First-principles data

B2 IrY was studied in LDA, where its density of states within about 0.2 eV of the Fermi level equals 0.491 states/eV per atom and its mean Fermi velocity equals 4.697 10⁵ m/s. Within r2SCAN+D3(BJ), CdCl2-type CdBr2 (space group R-3m) (+3% uniaxial strain along [11-20]) is found to have an energy relative to the unstrained cell of 2.921 meV/atom and a uniaxial stress, positive in tension of 1.146 GPa. Within PET-OMAD-S (machine-learned potential), δ-TiN (+2.4% uniaxial deformation along [111], cell otherwise fixed) is found to have an energy relative to the unstrained cell of 7.578 meV/atom and a uniaxial stress, positive in tension of 10.49 GPa. AgZn (space group Fd-3m) was studied in r²SCAN, where its density equals 9.118 g/cm³, its mean distance to the nearest neighbour equals 2.737 Å, its lattice constant a equals 6.320 Å and its mean distance from the Ag site to its 8 nearest neighbours equals 2.737 Å. rhombohedral GaScN<sub>2</sub> (space group R-3m, #166) was studied in GGA-PBEsol, where its bulk modulus equals 219 GPa. Within PBE+D3(BJ), rock-salt NaCl (pressure: 8 GPa) is found to have a volume of 18.2 Å³ per atom. Experimentally, NaCl (Fm-3m) at ambient pressure has a volume of 21.99 Å³/atom (293 K, diffraction). trigonal In<sub>2</sub>CuAu (space group P-3m1, #164) was studied in GGA-PBEsol, where its formation energy equals -0.12 eV per atom. tetragonal SnHfO<sub>4</sub> (space group I4<sub>1</sub>/amd, #141) was studied in GGA-PBEsol, where its density equals 7.785 g/cm³, its mean distance to the nearest neighbour equals 1.967 Å, its lattice constant a equals 6.734 Å, its lattice constant c equals 6.795 Å and its mean distance from the Sn site to its 4 nearest neighbours equals 1.942 Å. Within GGA-PBEsol, cubic HfOS (space group P2<sub>1</sub>3, #198) is found to have a density of 8.435 g/cm³, a lattice constant a of 5.629 Å and a mean distance from the Hf site to its 3 nearest neighbours of 2.056 Å. Experiment gives it a = 5.682 Å (single crystal, X-ray diffraction). InGaAsP3 (space group P3m1) was studied in GFN1-xTB (tight binding), where its volume equals 22.7 Å³ per atom. Within GGA-PBEsol, tetragonal AlScAs<sub>2</sub> (space group P-4m2, #115) is found to have a hole mass (harmonic mean over directions) of 0.844 m_e, a shear modulus (Hill average) of 7.99 GPa, a Young's modulus (Hill average) of 23.01 GPa, an elastic constant C11 of 96.46 GPa and an elastic constant C12 of 34.06 GPa. CoRhAl3 (space group P3m1) was studied in MACE-MPA-0 (machine-learned potential), where its shear modulus (Hill average) equals 71.97 GPa, its Young's modulus (Hill average) equals 184.5 GPa, its elastic constant C11 equals 221.2 GPa, its elastic constant C12 equals 93.41 GPa, its elastic constant C13 equals 89.75 GPa and its elastic constant C33 equals 286.0 GPa. Within PBE+D3(BJ), rhombohedral Sb (space group R-3m) (+1% uniaxial strain along [1-100], other dimensions held) is found to have an energy relative to the unstrained cell of 0.841 meV/atom and a uniaxial stress, positive in tension of 0.954 GPa. Within GGA-PBEsol, CsCl-type AgSc (pressure: 5 GPa) is found to have a phonon-limited resistivity at 300 K of 20.7 μΩ cm. Within LDA, KSnAs (space group P63mc) is found to have a formation energy of -0.42 eV per atom. rhombohedral Al<sub>4</sub>P<sub>3</sub>As (space group R3m, #160) was studied in HSE, where its calculated band gap equals 2.00 eV. Within PBEsol on HSE06 bands + spin-orbit coupling, rhombohedral Zn<sub>2</sub>STe (space group R3m, #160) (+1.5% (0001) biaxial strain) is found to have an electron mobility at 300 K (mean over directions) of 443.8 cm²/(V s), an electron mobility at 300 K (in the strained plane, on average) of 431.2 cm²/(V s), an electron mobility at 300 K (normal to the strained plane) of 468.9 cm²/(V s), a hole mobility at 300 K (mean over directions) of 166.5 cm²/(V s), a hole mobility at 300 K (in the strained plane, on average) of 230.3 cm²/(V s) and a hole mobility at 300 K (normal to the strained plane) of 38.86 cm²/(V s). Ti3Pt (space group Pm-3n) was studied in r²SCAN, where its electron-phonon coupling constant λ equals 0.788 and its electrons' mean free path at 300 K equals 1.521 nm. Within GGA-PBEsol, Na2HI (space group P4/mmm) is found to have a density of 2.672 g/cm³, a mean distance to the nearest neighbour of 2.984 Å, a mean distance from I to its 6 nearest neighbours of 3.001 Å and a mean distance from H to its 6 nearest neighbours of 3.001 Å. Within r²SCAN, tetragonal RuGe<sub>2</sub> (space group I4/mmm, #139) is found to have a magnetic moment of 0.25 μB per atom. zinc-blende InSb (space group F-43m) (at 6 GPa) was studied in GGA-PBEsol, where its bulk modulus equals 70 GPa. Measurements on InSb (zincblende, F-43m) at ambient pressure find a bulk modulus of 47.4 GPa. body-centered cubic Ba (pressure: 3 GPa) was studied in GGA-PBEsol, where its phonon-limited resistivity at 300 K equals 37.2 μΩ cm. When Ba (Im-3m) at ambient pressure is measured, the resistivity is 36 μΩ cm (293 K). Within GGA-PBEsol, tetragonal B<sub>2</sub>NP (space group P-4m2, #115) (-1% strain applied along the [001] axis) is found to have an elastic constant C33 of 505.4 GPa, an elastic constant C44 of 253.2 GPa, an energy relative to the unstrained cell of 1.242 meV/atom, a uniaxial stress, positive in tension of -4.527 GPa, a Poisson's ratio (Hill average) of 0.150 and a longitudinal speed of sound in a polycrystal of 12.75 km/s. cubic Al<sub>3</sub>BP<sub>4</sub> (space group P-43m, #215) was studied in WC, where its energy of mixing from BP and AlP in the F-43m structure equals 159.3 meV/atom. Within GGA-PBEsol, fcc Ir (space group Fm-3m, #225) is found to have a density of 22.71 g/cm³, a mean distance to the nearest neighbour of 2.709 Å, a lattice constant a of 3.831 Å and a mean distance from the Ir site to its 12 nearest neighbours of 2.709 Å. Measurements on it find a density of 22.65 g/cm³ (native iridium) and a = 3.84 Å. trigonal AlInP<sub>2</sub> (space group P3m1, #156) was studied in GW (G0W0@PBE), where its calculated band gap equals 2.13 eV. As measured, Al0.5In0.5P (alloy, F-43m) has a smallest direct gap of 2.61 eV (film, 6e+17 carriers per cm³, p-type cladding layer in laser structure, photoreflectance). Within GW (G0W0@PBE), zinc-blende BN is found to have a calculated band gap of 6.04 eV. Measurements on it find a band gap of 6.4 eV (cubic). orthorhombic PtIrMoW (space group Pmm2, #25) was studied in r²SCAN (remark: without LO-TO splitting), where its highest zone-center phonon equals 208 cm⁻¹. Within PBE0, NaCl-type BaSe is found to have a calculated smallest direct gap of 3.805 eV. Experimentally, it has a smallest direct gap of 3.66 eV (NaCl structure, 2 K, at X). zinc-blende InP was studied in PBEsol+D3(BJ), where its electron effective mass equals 0.06 electron masses. Experimentally, it has an electron mass of 0.0795 m_e (cubic, Gamma valley, low temperature). alpha-Sn (pressure: 4 GPa) was studied in GGA-PBE, where its density of states within about 0.2 eV of the Fermi level equals 0.043 states/eV per atom. Within PET-OMAD-S (machine-learned potential), tetragonal Ba<sub>2</sub>TeSe (space group P4/mmm, #123) is found to have a bulk modulus of 34 GPa.